Simulation summary

rock-salt TiN in Fm-3m by DFT-PBEsol -> phonon-limited resistivity at 300 K 14 μΩ cm; vs observed: resistivity 25 μΩ cm (rock-salt)
Mo5TiSb2 in P-4m2, No. 115, lattice parameters set to TiV5Sb2 values by DFT-PBEsol -> phonon-limited resistivity at 300 K 14 μΩ cm
NbRu3 in I4/mmm by DFT-PBEsol -> phonon-limited resistivity at 300 K 16 μΩ cm
B2 ZnSc by DFT (r2SCAN) -> phonon-limited resistivity at 300 K 20 μΩ cm
Cu4PtSr in P-6m2, No. 187 by DFT-PBEsol -> phonon-limited resistivity at 300 K 9 μΩ cm
InIr3 in I4/mmm, No. 139 by DFT (r2SCAN) -> phonon-limited resistivity at 300 K 34 μΩ cm
GaZn2PtSr in Imm2, No. 44 by DFT-PBEsol -> phonon-limited resistivity at 300 K 23 μΩ cm
Ta4VC2N3 in P3m1 by DFT (r2SCAN) -> phonon-limited resistivity at 300 K 28 μΩ cm
Al5Ir4Rh in P4/mmm, No. 123 by DFT (r2SCAN) -> phonon-limited resistivity at 300 K 4 μΩ cm
Heusler InCu2Y in Fm-3m, No. 225 by DFT-PBEsol (remark: doubtful: two programs disagree under PBEsol) -> phonon-limited resistivity at 300 K 16 μΩ cm
Hf4AsN2S in P-6m2, No. 187 by DFT-PBEsol -> phonon-limited resistivity at 300 K 28 μΩ cm
Al2Cu4HfY in P-6m2, No. 187 by DFT-PBEsol -> phonon-limited resistivity at 300 K 21 μΩ cm
Ag3ScSr2 in P4/mmm, No. 123 by DFT-PBEsol -> phonon-limited resistivity at 300 K 26 μΩ cm
SnRh3 in P63/mmc, No. 194, lattice parameters set to Ni3Sn values by DFT-PBEsol -> phonon-limited resistivity at 300 K 15 μΩ cm
Ir2HfY in P4/mmm, No. 123 by DFT-PBEsol -> phonon-limited resistivity at 300 K 22 μΩ cm
RuMoTaW in P4mm, No. 99 by DFT-PBEsol -> phonon-limited resistivity at 300 K 53 μΩ cm
Cu4IrTi in F-43m, No. 216 by DFT-PBEsol -> phonon-limited resistivity at 300 K 43 μΩ cm
Al6Zn2Rh in P-62m, No. 189 by DFT (r2SCAN) -> phonon-limited resistivity at 300 K 18 μΩ cm
CdHfZn4 in P6/mmm by DFT (r2SCAN) -> phonon-limited resistivity at 300 K 12 μΩ cm
SnNi4Lu in F-43m, No. 216 by DFT (r2SCAN) -> phonon-limited resistivity at 300 K 40 μΩ cm
VHfCN in P-6m2, No. 187 by DFT (r2SCAN) (remark: doubtful) -> phonon-limited resistivity at 300 K 53 μΩ cm
Rh4ZnGe2 in P4/mmm by DFT-PBEsol -> phonon-limited resistivity at 300 K 5 μΩ cm
CuPtTiMg in F-43m, No. 216 by DFT-PBEsol -> phonon-limited resistivity at 300 K 42 μΩ cm
Zr3Zn in Pm-3n by DFT-PBEsol -> phonon-limited resistivity at 300 K 39 μΩ cm
VRh2Pd in P4/mmm by DFT-PBEsol -> phonon-limited resistivity at 300 K 24 μΩ cm
Al9NbTa2 in Fmmm, No. 69 by DFT-PBEsol (remark: doubtful) -> phonon-limited resistivity at 300 K 24 μΩ cm
ZnZr5 in P4/mmm, No. 123 by DFT (r2SCAN) -> phonon-limited resistivity at 300 K 79 μΩ cm
W3Ta2V in P4/mmm, No. 123 by DFT-PBEsol -> phonon-limited resistivity at 300 K 7 μΩ cm
V2CGe in R3m, No. 160 by DFT (r2SCAN) -> phonon-limited resistivity at 300 K 27 μΩ cm; vs observed: V2CGe (P63/mmc): resistivity 21 μΩ cm (295 K)
fcc gold by DFT (r2SCAN) -> phonon-limited resistivity at 300 K 3 μΩ cm; vs observed: resistivity 2.19 μΩ cm (293 K)
HfPtNiCu in Pmmm by DFT (r2SCAN) -> phonon-limited resistivity at 300 K 29 μΩ cm
Zr3HfCN3 in P3m1, No. 156 by DFT-PBEsol -> phonon-limited resistivity at 300 K 20 μΩ cm